First-principles data

## Mn3N2 (I4/mmm), Se substituting for N, 1 in 16
DFT-PBEsol results
remark: doubtful: the result may have an error that comes from the set-up or the analysis
largest spin moment on one atom: 2.692 μB

## RaIn2P2 (P63/mmc), Pb substituting for In, 1 in 12
DFT-HSE06 results
remark: doubtful: it includes the strain energy of another functional's geometry
substitution energy: 1.30 eV

## cubic MnCoPtZn (F4̄3m, #216), Ni_Co, 1-in-8 replacement
DFT-r2SCAN results
substitution energy: -0.54 eV

## tetragonal BaMg₂PtAu (I4mm, #107), Cᵢ×, periodic cell with 25 atoms
DFT-r2SCAN results
density of states within about 0.4 eV of the Fermi level: 0.388 states/eV per atom

## Ta2N (P-31m), Pb substituting for Ta, 1 in 18
DFT-HSE06 results
density of states within about 0.4 eV of the Fermi level: 0.282 states/eV per atom

## hexagonal MgLaZn(101̄0) slab (P6̄2m, #189), 12.7 Å thin film
DFT-HSE06 results
calculated band gap: 0.00 eV

## MgHfSb (P4/nmm)
DFT (LDA) results
density of states within about 0.2 eV of the Fermi level: 0.280 states/eV per atom

## monoclinic HgZn₂SSe₂(010) slab (Cm, #8), 4.0 Å thin film
r2SCAN+D4+SOC results
remark: doubtful: it includes the strain energy of another functional's geometry
surface energy: 0.37 J/m²

## tetragonal CsZn₄P₂As (P4/mmm, #123), V_As×, 32 atoms per supercell, pure elements as reference
r2SCAN+D3(BJ) results
remark: doubtful
formation energy: 2.14 eV

## hexagonal Mg₄IrPdIn₂ (P6̄m2, #187)
DFT-PBEsol results
remark: without LO-TO splitting
highest zone-center phonon frequency: 301 cm⁻¹

## half-Heusler TiPtGe (F4̄3m, #216)
DFT-r2SCAN results
lattice constant a: 5.947 Å
measured: a = 5.935 Å (powder, diffraction)

## rhombohedral GeSi₃C(112̄0) slab (R3̄m, #166), 3.6 Å thin film
DFT-HSE06 results
calculated band gap: 0.00 eV

## LaPd4Ge2 (P42/mnm), (001) surface, 7.9 Å film
DFT-PBEsol results
density of states within about 0.2 eV of the Fermi level: 0.729 states/eV per atom

## HgSe (Pnma), sheet, 2 layers
HISS results
mean electron effective mass: 0.23 electron masses

## Pd4CuAg (P-1)
PBEsol+DMFT results
largest lasting moment of a d shell in the paramagnet: 0.078 μB
largest instantaneous moment of a d shell: 0.640 μB
mass enhancement of the quasiparticles: 1.107

## tetragonal Mo₅RuAl₂ (P4̄m2, #115), Ge_Al, 1-in-8 replacement
DFT-r2SCAN results
lattice constant a: 4.913 Å
lattice constant c: 4.939 Å
mean distance from the doped site to its 12 nearest neighbours: 2.752 Å
change in volume per atom: -0.060 %

## Ga5AlN2As4 (Cm)
DFT-r2SCAN results
formation energy: -0.34 eV per atom

## orthorhombic Zr₂Co₂Al(010) slab (Immm, #71), 7.8 Å thin film
HISS results
calculated band gap: 0.00 eV

## trigonal Co₂AgAl (P3m1, #156)
DFT-PBEsol results
net magnetic moment: 0.78 μB per atom

## monoclinic AuAlSeS (Cm, #8)
r2SCAN+SOC results
formation energy: -0.73 eV per atom

## Li2TaO3 (C2/m), neutral O vacancy (site 1 of 2), 36-atom cell, from the pure elements
WC results
remark: doubtful: it includes the strain energy of another functional's geometry
formation energy: 6.47 eV

## monoclinic Sc₆S₅ (C2/m, #12)
DFT-HSE06 results
volume: 18.4 Å³ per atom

## Mg2Sc3Ni2, (110) film, about 11 Å thick (on the ordered crystal's own axes), with Cd for the outermost Mg
DFT-PBEsol results
density of states within about 0.2 eV of the Fermi level: 1.058 states/eV per atom
spin polarisation near the Fermi level: 7.70 %
largest spin moment on one atom: 0.238 μB

## triclinic Be₂H₃BO₅ (P1, #1), V_H× (site 1 of 3), periodic cell with 33 atoms
rVV10 results
net spin moment of the cell: 1 μB

## cubic Ti₃Ir(110) slab (Fm3̄m, #225), 4.4 Å thin film
r2SCAN+SOC results
density of states within about 0.2 eV of the Fermi level: 1.677 states/eV per atom

## Cr3Si-type Mo₃Pt, Al_Pt, 1-in-8 replacement
DFT-r2SCAN results
lattice constant a: 4.985 Å
mean distance from the doped site to its 12 nearest neighbours: 2.760 Å
change in volume per atom: -0.270 %

## tetragonal Hf₄AlP (P4/mcc, #124)
PET-OMAD-S (machine-learned potential) results
shear modulus (Hill average): 67.46 GPa
Young's modulus (Hill average): 169.8 GPa
elastic constant C11: 195.1 GPa
elastic constant C12: 78.92 GPa
elastic constant C13: 82.82 GPa
elastic constant C33: 174.6 GPa

## cubic Sc₂PdAg(110) slab (Fm3̄m, #225), 9.4 Å thin film
DFT-HSE06 results
density of states within about 0.2 eV of the Fermi level: 0.664 states/eV per atom

## CuCdAlTe3 (Cm)
DFT-r2SCAN results
lattice constant a: 14.53 Å
lattice constant b: 4.366 Å
lattice constant c: 6.241 Å

## cubic ScIrCoIn (F4̄3m, #216)
r2SCAN+rVV10 results
density of states within about 0.2 eV of the Fermi level: 0.358 states/eV per atom
mean Fermi velocity: 2.901 10⁵ m/s

## trigonal YNi₃AuB (P3̄1m, #162)
HSE03 results
density of states within about 0.4 eV of the Fermi level: 0.359 states/eV per atom

## trigonal ordered Hf₀.₆Zr₀.₄S₁.₂Se₀.₈ (P3m1, #156), Sc_Zr (next to 6 S), 1-in-6 replacement
r2SCAN+D3(BJ) results
substitution energy: 0.68 eV